orthorhombic AlGaN₂ (space group Pmc2₁), -3% uniaxial strain along [010] | DFT-r2SCAN | total (electronic + ionic) dielectric constant 8.8
Pt2Ge (space group P63/mmc), at 15 GPa | DFT-PBEsol | computed VBM–CBM gap 0.00 eV
monoclinic NiRuSi₂ (space group P2₁) | DFT-PBEsol | ΔEf -0.68 eV/atom
orthorhombic VZrSi₂ (space group Pmc2₁) | PET-MAD-S 1.6 (machine-learned potential) | bulk modulus K 151 GPa
Mg5HgO6 (space group Cmmm) | TPSS | DOS within ~0.4 eV of EF 0.022 states/eV per atom
hexagonal WPI (space group P6̄m2) | PBE+D3(BJ) | ΔEf 0.21 eV/atom
orthorhombic CoRb₂Ge₂O₆ (space group C222₁) | PBE+U | computed k-mesh bandgap (can be wider than the actual bandgap, values under 0.1 eV given as 0) 2.15 eV
monoclinic NbTa₂TiC₄ (space group P2/m), -0.8% uniaxial strain along [010] | MACE-MPA-0 (machine-learned potential) | energy relative to the unstrained structure 1.096 meV atom⁻¹ | uniaxial stress (tension positive) -4.008 GPa
hexagonal AlBNAs (space group P6̄m2), +1% biaxial strain in the (0001) plane | PBE+D3(BJ) | computed minimum direct energy gap 0.863 eV
orthorhombic Sn₆Ni₃Co₃Mg (space group Cmm2), -1.6% biaxial strain in the (001) plane | DFT-PBEsol | DOS within ~0.4 eV of EF 0.588 states/eV per atom | spin polarization near the Fermi level -4.96 % | max. atomic spin moment ms 0.429 Bohr magnetons | energy relative to the unstrained structure 6.966 meV atom⁻¹ | average in-plane stress (σxx + σyy)/2 (tensile > 0) -4.450 GPa
2H-silver | GFN1-xTB (tight binding) (remark: without LO-TO splitting) | maximum zone-center phonon frequency (no LO-TO splitting) 161 cm⁻¹
trigonal W₃Ti₂NbN₆ (space group P3m1), at 10 GPa | DFT-r2SCAN | DOS within ~0.4 eV of EF 0.381 states/eV per atom
orthorhombic KBSi₂O₆ (space group P2₁2₁2₁), at 4.5 GPa | r2SCAN+D3(BJ)-ATM | average volume per atom 11.4 A^3/atom; vs lab value: KBSi2O6 (P212121) at ambient pressure: volume = 12.23 Å³/atom (diffraction)
hexagonal Cd₄CuAs₃ (space group P6̄m2), at 1 GPa | DFT-PBEsol | volumetric change -1.899 %
monoclinic NbTaK₂O₆ (space group Pm), -2.25% biaxial strain in the (001) plane, other dimensions held | PET-MAD-S 1.6 (machine-learned potential) | lowest zone-center optical phonon frequency (negative if imaginary) 77.38 cm⁻¹
kesterite CZTSe (space group I4̄), -3% uniaxial strain along [001] | DFT-PBE | cell parameter a 5.837 Å | unit-cell parameter c 11.18 Å | mass density 5.467 g/cm^3 | mean NN distance 2.463 Å | shortest Cu–X distance (X in the first shell) 2.431 Å | first-shell Cu bond distance (max.) 2.438 Å; vs lab value: unstrained Cu2ZnSnSe4 (I-4): a = 5.685, c = 11.329 Å, density = 5.643 g/cm³ (calculated from measured lattice parameters)
monoclinic Sn₃GeSi₂N₈ (space group Pm), +2% biaxial strain in the (100) plane, other dimensions held | DFT-PBE (remark: doubtful) | directionally averaged hole effective mass (harmonic mean) 1.760 m0
CdCuO2 (space group P3m1), +2.4% uniaxial strain along [0001] | DFT-PBEsol (remark: doubtful) | DOS within ~0.2 eV of EF 0.651 states/eV per atom | max. atomic spin moment ms 0.452 Bohr magnetons
trigonal Mo₂SeTe₃ (space group P3m1) | GW (G₀W₀@PBE) | computed minimum direct energy gap 1.031 eV
orthorhombic AlCd₂AgTe₄ (space group Amm2) | SCAN (remark: doubtful: it includes the strain energy of another functional's geometry) | ΔEf -0.40 eV/atom
tetragonal MoWO₆ (space group P4/mmm) | AM05+U | average volume per atom 13.7 A^3/atom
wurtzite gallium arsenide | DFT-PBEsol | bulk modulus K 70 GPa; vs lab value: GaAs (F-43m): bulk modulus = 74.66 GPa (298 K, isothermal)
trigonal HgCd₂S₂Se (space group P3m1) | DFT-PBE | bulk modulus K 50 GPa
diamond cubic Si (space group Fd-3m) | DFT-r2SCAN | ν_VRH 0.215 | empirical-model Hv 10.40 GPa | polycrystalline P-wave velocity 9.048 km s⁻¹ | transverse acoustic velocity vT in polycrystalline form 5.452 km s⁻¹ | Debye temperature from elastic constants 659.9 K; vs lab value: Poisson's ratio = 0.22 (diamond, single crystal), microindentation hardness = 1150 kgf/mm², longitudinal speed of sound = 9101 m/s, transverse speed of sound = 5.35 km/s (298 K, isotropic average from elastic moduli), Debye temperature = 645 K (cubic, single crystal)
ilmenite cadmium metastannate (space group R3̄) | rSCAN (remark: doubtful) | directionally averaged hole effective mass (harmonic mean) 2.727 m0
HfZrSeS3O2, sheet | HSEsol | computed minimum direct energy gap 2.306 eV
trigonal Co₈WTaTi₂ (space group P3m1) | DFT-PBE | average volume per atom 12.3 A^3/atom
TaNbV2N4 (space group Pmm2) | PBE+SOC | computed VBM–CBM gap 0.00 eV
AlNbO4 (space group P-4m2) | DFT-r2SCAN (remark: doubtful) | directionally averaged hole effective mass (harmonic mean) 1.070 m0
trigonal Al₅YN₆ (space group P3̄m1) | rSCAN | computed VBM–CBM gap 0.55 eV
NaCl-type tin monoselenide | PW91 | bulk modulus K 50 GPa; vs lab value: SnSe (alpha-SnSe, GeS type, orthorhombic Pnma): bulk modulus = 31.1 GPa (synchrotron powder XRD in DAC)
monoclinic Ta₂AlLaO₈ (space group C2), +2% biaxial strain in the (100) plane | MACE-MPA-0 (machine-learned potential) | energy relative to the unstrained structure 7.098 meV atom⁻¹ | average in-plane stress (σxx + σyy)/2 (tensile > 0) 4.118 GPa